DFT results

Sr2OS (R-3m) / HSE06@PBE / calculated minimum vertical band gap 4.077 eV
rhombohedral ordered Ga0.5Al0.5Sb0.25As0.75 (R3m) / PET-OMat-S (machine-learned potential) / formation energy per atom -0.33 eV atom⁻¹
tetragonal Bi2O2Te (I4/mmm) / DFT (LDA) / a-axis lattice constant 3.942 Å / c-axis lattice parameter 12.52 Å / crystal density 9.862 g/cm³ / mean distance to the closest neighbouring atom 2.532 Å / shortest interatomic distance 2.321 Å; vs measured: a = 3.98, c = 12.7 Å (tetragonal layered)
trigonal ordered InAs0.5P0.5 (P3m1), (11-20) facet, 4.2 Å film / r2SCAN+rVV10 / ionization potential (IP) 5.68 eV
L12 NbZn3, (111) facet, 4.5 Å film / DFT-PBE / mean distance to the closest neighbouring atom 2.588 Å / height difference between the highest and lowest nuclei in the film 2.816 Å / shortest interatomic distance 2.570 Å
trigonal V3Co2NiSi3 (P3m1), substitutional zinc on the nickel site, 1 in 4 / MACE-MPA-0 (machine-learned potential) / ΔE_sub 1.57 eV
rhombohedral TaMo (R-3m) / DFT-r2SCAN / a-axis lattice constant 9.164 Å / c-axis lattice parameter 5.516 Å
tetragonal LaGeSn (I-4m2), (100) facet, 8.7 Å film / DFT (LDA) / D(E) averaged from about 0.2 eV below to about 0.2 eV above EF 0.373 states/eV per atom